{"formula": "tetragonal MoGaO₄F", "sg": "P4/nmm, tetragonal", "case": "pressure: 12 GPa", "xc": "DFT-PBEsol", "calculated lowest direct bandgap [eV]": 3.144}
{"formula": "tetragonal Zn₃S₂Te", "sg": "I4̄m2, tetragonal", "case": "uniaxial strain ∥ [001]: -1%", "xc": "r2SCAN-L", "calculated lowest direct bandgap [eV]": 1.521}
{"formula": "HgInAlTe4", "sg": "I-4", "xc": "HISS+SOC", "calculated lowest direct bandgap [eV]": 1.543, "mh* (harmonic average over directions) [m0]": 0.217, "Voigt–Reuss–Hill shear modulus [GPa]": 17.01, "VRH Young's modulus [GPa]": 42.81, "single-crystal elastic constant C11 [GPa]": 44.19, "single-crystal elastic constant C12 [GPa]": 18.09}
{"formula": "rhombohedral GaInSc₂N₄", "sg": "R3m, rhombohedral", "case": "ε = +2.4% along [0001], all other strain components zero", "xc": "SCAN+rVV10", "calculated lowest direct bandgap [eV]": 1.686}
{"formula": "rhombohedral HgMgO₂", "sg": "R3̄m, rhombohedral", "case": "pressure: 4 GPa", "xc": "HSEsol", "calculated lowest direct bandgap [eV]": 3.498}
{"formula": "3R beta-CuCNS", "sg": "R3m, rhombohedral", "xc": "PBEsol0", "calculated lowest direct bandgap [eV]": 4.372, "measured": "CuCNS (rhombohedral beta-CuCNS, R3m): smallest direct gap = 3.84 eV (film, UV-vis absorption)"}
{"formula": "rhombohedral Ga₄InN₅", "sg": "R3m, rhombohedral", "xc": "HISS", "calculated lowest direct bandgap [eV]": 2.560, "measured": "Ga4InN5 (alloy, P63mc): band gap = 2.66 eV (film, 45 nm, band-edge photoluminescence peak)"}
{"formula": "RaIn2H6", "sg": "R3m", "xc": "DFT-PBEsol", "calculated lowest direct bandgap [eV]": 2.018}